Calculated properties

Compound; Symmetry; Case; Theory; Remark; Calculated bandgap energy [eV]; experimental value
TiSnPtS6; P3m1; -; LC-ωPBE; -; 5.38; -
antifluorite rubidium oxide; -; -; DD-RSH-CAM; -; 3.99; -
Ga3Al2N2P3; I-4m2; -; HSEsol; -; 0.72; -
CdAl4P4Te; R3m; with the lattice vectors of CdAl4P4Se; HSE06; -; 0.74; -
RbNa2AgO2; Pnnm; on the lattice of RbNa2AuO2; mBJ; -; 3.35; -
ordered Cd0.25Zn0.75Se; P3m1; -; HSE06; -; 1.91; Cd0.25Zn0.75Se (alloy, F-43m): band gap = 2.46 eV (film, 15 K, photoluminescence)
TiTaNbIr; F-43m; -; MS1; -; 0.00; -
La2PdSn; P4/mmm; -; GAM; -; 0.00; -
chromium silicon telluride; R-3; -; HSE06+D3(BJ); -; 0.90; band gap = 0.4 eV (layered rhombohedral R-3, single crystal, 300 K, UV-visible absorption)
NaPd2; Fd-3m; -; WC; -; 0.00; -
Ag2SnPbBr6; Cm; biaxial ε_∥ = +2%, (001) plane; r²SCAN+rVV10; -; 2.66; -
Pt6CuSb; Fm-3m; -; HSE06; -; 0.00; -
WTaSi2; P-6m2; with the lattice vectors of WMoSi2; SCAN; -; 0.00; -
ScRhNiCd; F-43m; -; HISS; -; 0.00; -
Nb2Ru3Co; R-3m; -; HSE03; -; 0.00; -
In5Ga2Sb3As4; R3m; [0001] axis strained uniaxially by -2.4%; HSE06; -; 0.00; -
AlB3As4; R3m; under 10 GPa pressure; HSE06; doubtful; 0.37; -
CdAlSbO; Cm; -; PBEsol+D3(BJ); -; 0.00; -
InGaPSb; R3m; -; HSE06; -; 0.00; -
ScIrSi3; I4mm; -; HSE06; -; 0.00; -
Au2SiSe3; Cc; -; RS-DDH; -; 1.87; -
ordered Sc0.25Ga0.5Al0.25N; I-4; with the lattice vectors of ScIn2AlN4; HSE06; -; 3.32; -
alpha-PbO2-type tin dioxide; -; -; HSE06; -; 3.14; SnO2 (Pbcn): band gap = 3.74 eV (film, optical transmission)
cubic potassium hexahydridosilicate; -; -; HSE06; -; 3.09; -
CdLaSn; P63/mmc; -; optB88-vdW; -; 0.00; -
GeBi2Te4; R-3m; on the lattice of SnBi2Te4; HSE06; -; 1.12; unstrained GeBi2Te4 (trigonal, R-3m): band gap = 0.19 eV
BaZn; P4/mmm; with the lattice vectors of BaMg; HISS; -; 0.00; -
cubic perovskite sodium tantalate; -; -; PBEsol0; -; 4.34; NaTaO3 (perovskite): band gap = 4.0 eV (undoped photocatalyst)
CaCd2Zn2Te5; R3m; +1.5% uniaxial strain along [0001], other dimensions held; HSE06; -; 1.51; -
TiV5; C2/m; -; r²SCAN+rVV10; -; 0.00; -
KTaN2; I-42d; -; evGW0@r²SCAN; -; 3.76; KTaN2 (Pbca): band gap = 2.5 eV (powder, diffuse reflectance)
MgMoN2; P63/mmc; -; LDA; -; 0.74; -